Computed values

Crystal & Space group & Case & experiment & Method & Remark & Calculated E$_{gap}$ [eV] \\
\hline
HfCl4 & P2/c & +1% uniaxial strain along [001] & - & HSE06@PBE & - & 5.36 \\
TaMoSTe$_3$ & No. 156 & - & - & rev-vdW-DF2 & - & 0.00 \\
Rb$_2$TaNbO$_6$ & No. 225 & - & - & r2SCAN & - & 2.12 \\
Sn6S5Se & P-3m1 & - & - & HSE06@PBE & doubtful: the gap is so narrow that the bands may be crossed or inverted & 0.14 \\
CdGeI$_4$ & No. 6 & -2.25% strain applied along the [010] axis & - & TASK & - & 2.63 \\
WMoSeTe$_3$ & No. 156 & - & - & HSE06@PBE & - & 1.05 \\
bismuth orthotantalate (BiTaO$_4$) & No. 65 & - & BiTaO4 (phase not stated): band gap = 2.7 eV & r2SCAN & - & 2.17 \\
CsLiTa$_2$O$_6$ & No. 123 & - & - & r2SCAN & - & 2.44 \\
MnFeNi$_2$ & No. 47 & -1% biaxial strain parallel to (100) & - & RPBE & - & 0.00 \\
fluorite-type SrCl2 & Fm-3m & - & band gap = 7.5 eV (Cl K and L2) & PBE0@PBE & - & 7.46 \\
Hf$_3$TiO$_8$ & No. 10 & 1.5 GPa & - & r²SCANh & - & 3.59 \\
Sc2Ga2AlN5 & I-4m2 & - & - & r2SCAN & - & 2.71 \\
HfZr2N3 & P2/m & - & - & PBE & - & 0.00 \\
WMoSTe$_3$ & No. 156 & -2% strain applied along the [11$\bar{2}$0] axis & - & HSEsol & - & 0.86 \\
CdHgTe2 & P3m1 & - & - & B3LYP & - & 0.81 \\
ZrMoN$_2$ & No. 164 & keeping the NbMoN$_2$ lattice & - & PBE & - & 0.00 \\
germanium disulphide (GeS$_2$) & No. 137 & - & GeS2 (phase not stated): band gap = 3.4 eV & HSE06@PBE & - & 2.17 \\
lithium gallium diselenide (LiGaSe$_2$) & No. 160 & 50% unlike-species pairs, Pm ordering & LiGaSe2 (Pna21): band gap = 3.66 eV (at 80 K, from the optical absorption edge, on a single crystal) & HSE06 & - & 0.92 \\
Sc$_2$InN$_3$ & No. 12 & - & - & PBEsol & - & 0.78 \\
beta-Ga2O3 & C2/m & +4.5% uniaxial strain along [100] & unstrained Ga2O3 (C2/m): band gap = 4.8 eV & HSE06@PBE & - & 3.81 \\
AISe (AgInSe$_2$) & No. 141 & - & AgInSe2 (I-42d): band gap = 1.2 eV & HSE06 & - & 0.00 \\
SiGe & P-3m1 & - & Si0.5Ge0.5 (alloy, amorphous): optical gap = 1.45 eV (film, hydrogenated a-Si,Ge:H, about 50 at.% Ge, glow discharge, Tauc plot) & MS2 & - & 0.48 \\
BaAl$_2$SnO$_6$ & No. 121 & keeping the SrAl$_2$SnO$_6$ lattice & - & PBE0@PBE & - & 3.24 \\
Sr$_2$HfPbO$_6$ & No. 123 & keeping the Sr$_2$HfTiO$_6$ lattice & - & r2SCAN & - & 1.94 \\
tungsten(IV) sulfide (WS$_2$) & No. 194 & keeping the WSe$_2$ lattice & WS2 (P63/mmc): smallest direct gap = 1.97 eV (roughly, as the A exciton's energy, at an unstated temperature, by spectroscopic ellipsometry, on exfoliated multilayer flakes) & B3PW91 & - & 1.46 \\
Mo3ReS8 & P-6m2 & +3% biaxial strain in the (0001) plane & - & PBE & - & 0.00 \\
Cd6SSe2Te3 & Cm & - & - & PBE & - & 0.28 \\
zinc-blende gallium monoarsenide & No. 216 & - & band gap = 1.4 eV (zincblende) & PW91 & - & 0.43 \\
Mg$_3$ZnS$_4$ & No. 123 & - & - & LDA & - & 0.91 \\
La$_2$NiSnO$_6$ & No. 14 & AFM stacking of FM (001) layers & - & r²SCAN+rVV10 & - & 2.67 \\
VZrCN & No. 156 & keeping the VNbCN lattice & - & PBEsol & - & 0.00 \\
Li$_4$TiCO$_6$ & No. 5 & - & - & PBE0 & - & 6.87 \\